How well do first-principles methods describe Nd2Mo4O15 (P-1)?

Volume: experiment: 15.67 Å³/atom (diffraction) | calculated: HSE 15.95 Å³/atom; r²SCAN 15.85 Å³/atom